DFT results

Ga₃Cu₂Ta (space group No. 123) was studied in MS2, where its density of states within about 0.2 eV of the Fermi energy equals 0.417 states/eV per atom.
Within DFT-PBEsol, ordered GaSe₀.₅S₀.₅ (space group No. 160) is found to have a bulk elastic modulus of 47 GPa.
β-YAl3 (space group R-3m) was studied in DFT (r2SCAN), where its E_f equals -0.47 eV atom⁻¹. As measured, YAl3 (P63/mmc) has a formation enthalpy of -186 kJ/mol (give or take 0.019, at 298 K, by high-temperature Calvet calorimetry).
Within PBEsol+D3, BeZnSeTe (space group R3m) (+1.5% uniaxial strain along [1-100]) is found to have a theoretical minimum vertical band gap of 1.254 eV.
Within PET-OMAD-S (machine-learned potential), M-yttrium tantalate is found to have an average κL at 300 K of 5.131 W/m·K and a directionally averaged lattice thermal conductivity at 300 K without isotope scattering of 5.133 W/m·K.
SiSbH (space group R3m) was studied in RPA@r²SCAN, where its E_f equals 0.16 eV atom⁻¹.
Within SevenNet-0 (machine-learned potential), IrPd₅Mo₂ (space group No. 38) (+3.38% shear strain between [100] and [001]) is found to have an E_strained − E_unstrained of 3.547 meV/atom and a shearing stress of 2.191 GPa.
delta-Pd2Al3 (space group P-3m1) was studied in RPA@r²SCAN, where its E_f equals -0.81 eV atom⁻¹.
Si₃C (space group No. 166) was studied in PET-OMat-S (machine-learned potential), where its E_f equals 0.27 eV atom⁻¹.
CoEuGe₃ (space group No. 107) was studied in DFT (r2SCAN), where its atomic volume equals 18.1 Å3/atom.
Bi₂PbZn (space group No. 122) was studied in HISS, where its bulk elastic modulus equals 40 GPa.
Ga₇P₄Sb₃ (space group No. 160) (on the lattice of Ga7P4As3) was studied in r²SCAN+SOC, where its theoretical energy gap equals 0.00 eV.